DFT-PBEsol predicts that the C_P defect (5-fold site) in N2 P2 Sn3 (P2₁/m) (1 in every 8 substituted) has a unit-cell parameter a of 8.049 Å, a unit-cell edge length b of 3.877 Å, a c of 9.331 Å, an average distance from the dopant site to its 5 nearest neighbors of 2.371 Å and a volume change per atom of -3.156 %. DFT-PBEsol predicts that the Co-Ni-Al compound CoNi₃Al₄ (P4/mmm) has a DOS within ~0.4 eV of EF of 0.486 states/eV per atom. PET-OMat-S (machine-learned potential) predicts that tungsten iridium oxide (WIrO₄) (Cmmm) (remark: doubtful: it relaxed to a cell whose proportions differ from the given one's by over 8%) has a minimum optical phonon frequency ω_min at the Γ point (imaginary modes negative) of 134.9 cm⁻¹. HSE06@PBE gives the neutral Sb_Ta defect in half-Heusler TaRuSb (24 atoms/cell) a computed maximum gap around the Fermi energy of 0.874 eV and a computed energy separation between the highest filled and lowest empty states of 0.874 eV. DFT (LDA) gives a (1 0 0) slab of D022 TiAl₃ (7.6 Å thick layer) a DOS within ~0.2 eV of EF of 0.746 states/eV per atom. PET-MAD-S 1.6 (machine-learned potential) gives TiTaRu2 (P4/mmm) a minimum optical phonon frequency ω_min at the Γ point (imaginary modes negative) of 126.2 cm⁻¹. DFT (LDA) gives the O_N defect (site 4 of 4) in tungsten molybdenum nitride (WMoN₂) (P3m1) (25% O-doped) a unit-cell parameter a of 2.793 Å, a c of 11.71 Å, an average distance from the dopant site to its 6 nearest neighbors of 2.273 Å and a volume change per atom of 1.611 %. DFT-r2SCAN predicts that the Bi_Sn defect (site 3 of 4) in S3 Se5 Sn4 (P1) (1 in every 8 substituted) has a computed maximum gap around the Fermi energy of 0.513 eV and a computed energy separation between the highest filled and lowest empty states of 0.000 eV. DFT-PBEsol gives a (001)-oriented film of Ir-Co compound IrCo (parent-cubic {311} orientation, with a thickness of about 9 Å) (remark: doubtful) a magnetization M of 0.74 μ_B/atom. PBE+D3(BJ) gives a sheet of Sn5S9Se (Cm) (1 layer) a directional harmonic mean hole mass ⟨1/mh*⟩⁻¹ of 0.445 m0. DFT-PBEsol predicts that the neutral Heᵢ defect in C1 Hf1 N1 Zr1 (R3m) (28-atom supercell, referenced to the pure elements) has an E_form of 3.94 eV. DFT-PBEsol predicts that a (1 0 0) slab of Co-Ni-Cu compound CoNiCu (Imm2) (6.1 Å thick layer) has an average nearest-neighbour interatomic distance of 2.368 Å, a geometric slab thickness excluding atomic radii of 4.929 Å and a separation of the closest pair of atoms of 2.282 Å. PBE+D3(BJ) predicts that a freestanding sheet of Mo3 Se1 Te7 W1 (Pm) (layer count 2) has a work function of 4.38 eV. MACE-MPA-0 (machine-learned potential) gives a (1 0 0) slab of T′-La₂CuO₄ (I4/mmm) (6.0 Å thick layer) a surface energy γ of 0.95 J/m^2. PET-OMat-S (machine-learned potential) predicts that zinc cadmium selenide (ZnCdSe₂) (R3m) has a volume of 26.7 Å³ per atom. DFT-PBEsol gives a (1 0 0) slab of barium palladium oxide (Ba₂PdO₃) (Immm) (9.7 Å thick layer) a DOS within ~0.2 eV of EF of 0.281 states/eV per atom. HSE06@PBE gives a (0 1 0) slab of Ge1 N4 Si2 (P2₁/m) (4.5 Å thick layer) an electron affinity of 5.01 eV. RPBE predicts that the (11-20) surface of NiZnGaBi (P3m1) (8.1 Å film) has a work function of 3.85 eV. DFT-PBE predicts that a (1 0 0) slab of titanium niobium nitride (Ti₅NbN₆) (C2/m) (13.5 Å thick layer) has a DOS within ~0.2 eV of EF of 0.392 states/eV per atom. revPBE gives a (101̄0) slab of epsilon-Fe (12.8 Å thick layer) (remark: doubtful: it includes the strain energy of another functional's geometry) a surface energy γ of 3.42 J/m^2. When Fe (δ, Im-3m) is measured, the mean surface energy is 2.08 J/m² (at the melting point). DFT-PBE gives iridium nickel silicide (IrNiSi₂) (Pmm2) a DOS within ~0.2 eV of EF of 0.284 states/eV per atom and a ⟨vF⟩ of 5.442 10⁵ m/s. AM05 gives a (1 0 0) slab of lutetium nickel germanide (LuNi₂Ge₂) (I4/mmm) (8.1 Å thick layer) (remark: doubtful: it includes the strain energy of another functional's geometry) a surface energy γ of 1.65 J/m^2. DFT-r2SCAN gives the neutral V_Re defect (site 1 of 2) in Hf-Re compound HfRe₂ (P6₃/mmc) (36 atoms/cell) a DOS within ~0.4 eV of EF of 0.779 states/eV per atom. DFT-r2SCAN predicts that α-Ta2C (P-3m1) (under -1.5% of biaxial strain in the (0001) plane) has a DOS within ~0.4 eV of EF of 0.220 states/eV per atom. DFT-PBEsol gives the (001) surface of α-ZrSi (Pnma) (7.9 Å film) a work function of 3.95 eV. DFT-PBE predicts that As1 Lu1 P1 Sc1 (I4̄m2) has a DOS within ~0.4 eV of EF of 0.135 states/eV per atom and a mixing enthalpy with respect to P4/mmm LuScP₂ and P4/mmm LuScAs₂ of 7.728 meV atom⁻¹. WC gives a neutral Ge interstitial in SiGe3O8 (C2) (24-atom cell, from the pure elements) (remark: doubtful: it includes the strain energy of another functional's geometry) an E_form of 1.60 eV. DFT-PBEsol predicts that a sheet of ZrSe2 has an electron affinity of 5.62 eV. r2SCAN+D4 gives Al1 In1 Se1 Te1 (Pm) a volume of 30.5 Å³ per atom. HSEsol predicts that a (1 0 1) slab of indium telluride (InTe) (I4/mcm) (8.1 Å thick layer) has a computed band gap Eg of 0.59 eV. Experimentally, bulk InTe (tetragonal TlSe-type, I4/mcm) has a band gap of 0.4 eV (77 K, scanning tunnelling spectroscopy). DFT-PBE gives the Na_Ag defect (3-fold site) in silver lead oxide (Ag₅Pb₂O₆) (P3̄1m) (1 in every 10 substituted) (remark: doubtful: it includes the strain energy of another functional's geometry) an energy of substitution of -2.38 eV. DFT-r2SCAN gives a (0001)-oriented film of cerium oxide (Ce₂O₃) (around 12 Å in thickness) a DOS within ~0.2 eV of EF of 1.426 states/eV per atom, a spin polarization near EF of 100 % and a max. atomic spin moment ms of 0.948 μ_B.